Ba₂Zr₂N₃F₃ (No. 99); PET-OMAD-S (machine-learned potential); volume 16 Å³ per atom
Zn₈S₇Se (No. 156), +1% uniaxial strain along [0001]; PET-OMAD-S (machine-learned potential); volume 20 Å³ per atom
ZnSnPAs (No. 25), +0.5% uniaxial strain along [010]; PET-OMat-S (machine-learned potential); volume 25 Å³ per atom
GaAlNAs (No. 25); DFT-r2SCAN; volume 16 Å³ per atom
YScInN₃ (No. 8); PET-OMat-S (machine-learned potential); volume 13 Å³ per atom
TaIrCo₂ (No. 123); MS2; volume 13 Å³ per atom
Ge3Si11 (Imm2); DFT-r2SCAN; volume 21 Å³ per atom
Cs₂HgO₂ (No. 139); PET-MAD-S 1.6 (machine-learned potential); volume 28 Å³ per atom [expt.: volume = 27.46 Å³/atom (diffraction)]
Li7Mn4CoO12 (C2), +2% biaxial strain in the (001) plane; DFT-PBEsol (remark: not the ground state); volume 9 Å³ per atom
CdSn3O4 (Pmm2), at 4.5 GPa; r2SCAN+D3(BJ); volume 15 Å³ per atom
LiCaBr₃ (No. 221); DFT-PBEsol; volume 34 Å³ per atom
lonsdaleite germanium, +2% uniaxial strain along [11-20]; DFT-PBE; volume 24 Å³ per atom [expt.: unstrained Ge (Fd-3m): volume = 22.64 Å³/atom (298 K, diffraction)]
AlGaP₂ (No. 115); GFN1-xTB (tight binding); volume 22 Å³ per atom
Cs₃ZnCl₅ (No. 140), +1% uniaxial strain along [100]; SevenNet-l3i5 (machine-learned potential); volume 37 Å³ per atom [expt.: unstrained Cs3ZnCl5 (I4/mcm): volume = 34.39 Å³/atom (292 K, diffraction)]
K₄HF₃ (No. 123); DFT-PBEsol; volume 19 Å³ per atom
Mg2AsI (R3m); PBE+D3(BJ); volume 31 Å³ per atom
A-type yttrium oxide (No. 164); DFT-PBEsol; volume 13 Å³ per atom [expt.: Y2O3 (Ia-3): volume = 14.89 Å³/atom (diffraction)]
Zn₂InAlO₅ (No. 194); DFT-r2SCAN; volume 11 Å³ per atom
purple plague (AuAl2) (Fm-3m), +0.5% uniaxial strain along [111]; DFT-r2SCAN; volume 18 Å³ per atom [expt.: unstrained AuAl2 (Fm-3m): volume = 18.00 Å³/atom (diffraction)]
Rb₃TiF₇ (No. 127); DFT-PBE; volume 19 Å³ per atom [expt.: volume = 18.28 Å³/atom (diffraction)]
hexagonal close-packed palladium, +2% biaxial strain in the (10-10) plane; DFT-PBEsol; volume 15 Å³ per atom [expt.: unstrained Pd (Fm-3m): volume = 14.71 Å³/atom (diffraction)]
InGaSe2 (I222), +2.4% biaxial strain in the (001) plane; PET-OMAD-S (machine-learned potential); volume 25 Å³ per atom
AlBNAs (R3m), -1.5% biaxial strain in the (0001) plane; CHGNet 0.3.0 (machine-learned potential); volume 13 Å³ per atom
SrSnO3 (Imma); rigid-ion Morse (force field); volume 13 Å³ per atom [expt.: SrSnO3 (Pnma): volume = 13.13 Å³/atom (diffraction)]